First-principles data

crystal & space group & case & method & remark & result & experimental value \\
\hline
wolframite-type magnesium tungstate & P2/c & - & TASK & - & calculated widest gap near the Fermi level 4.377 eV; calculated gap between filled and empty levels 4.377 eV & band gap = 4.95 eV (77 K, excitation threshold of thermally stimulated luminescence) \\
(110)-oriented K₃BP₂ surface & C2/c & 6.2 Å film & LDA & - & calculated band gap 1.18 eV & - \\
In₇P₂Sb₅ & Cm & neutral In antisite on the Sb site (site 4 of 5), 42-atom cell, from the pure elements & r2SCAN & - & formation energy 1.51 eV & - \\
MgZn₅S₅Te & P3m1 & neutral Zn vacancy (site 2 of 5), 48-atom cell & HSE06 & doubtful: the moment doesn't fit the electron count, so bands are partly filled on this k-mesh & calculated widest gap near the Fermi level 1.935 eV; calculated gap between filled and empty levels 0.000 eV; net spin moment of the cell 1 μB; largest spin moment on one atom 0.191 μB & - \\
NbRhSi & Pnma & neutral Si antisite on the Rh site, 24-atom cell, from the pure elements & HSE06 & doubtful: it includes the strain energy of another functional's geometry & formation energy 2.33 eV & - \\
Ba₂Au₄ZnGe₃ & P-4m2 & Sb replacing Ge (4-fold site), 16.7% Sb & r2SCAN+SOC & - & density of states within about 0.4 eV of the Fermi level 0.428 states/eV per atom & - \\
delafossite copper aluminum oxide & R-3m & Ta replacing Cu, 25% Ta & DD-r2SCANH & - & net spin moment of the cell 1.998 μB; largest spin moment on one atom 1.052 μB & - \\
Zn3Cd5S8 & Pm & - & SevenNet-l3i5 (machine-learned potential) & - & formation energy -0.70 eV per atom & - \\
Mg₃Zn₄O₇ & C2 & neutral O vacancy (site 2 of 4), 28-atom cell & HSE06 & - & calculated widest gap near the Fermi level 3.159 eV; calculated gap between filled and empty levels 3.159 eV & - \\
(11-20)-oriented NaYTl₂Cl₆ surface & R-3 & 3.8 Å film & HSE06 & - & calculated smallest direct gap 4.046 eV & - \\
OsAl & - & slab model of the (110) surface, about 11 Å thick, with Fe for the outermost Os & r2SCAN & - & density of states within about 0.2 eV of the Fermi level 0.685 states/eV per atom; spin polarisation near the Fermi level -34.89 %; largest spin moment on one atom 2.880 μB & - \\
(110)-oriented Ti₂GaGe₃ surface & Amm2 & 7.7 Å film & r2SCAN & - & calculated band gap 0.00 eV & - \\
In₂Ga₂S₃Te & Pm & neutral interstitial In, 32-atom cell, from the pure elements & LDA & doubtful: it relaxed to a cell whose proportions differ from the given one's by over 8% & formation energy 1.70 eV & - \\
MgSc₂Co & P4/mmm & Hf replacing Sc, 1 in 16 & PET-OMat-S (machine-learned potential) & - & substitution energy 0.36 eV & - \\
Si₂C (disilicon carbide) & I-4m2 & neutral Si vacancy (next to 4 C), 54-atom cell, Si-rich & HSE06 & doubtful: it includes the strain energy of another functional's geometry & formation energy 4.07 eV & - \\
CrSnO₄ & I-4m2 & neutral Sn vacancy, 30-atom cell & HSE06 & - & density of states within about 0.4 eV of the Fermi level 0.013 states/eV per atom; net spin moment of the cell 6 μB; largest spin moment on one atom 2.034 μB & - \\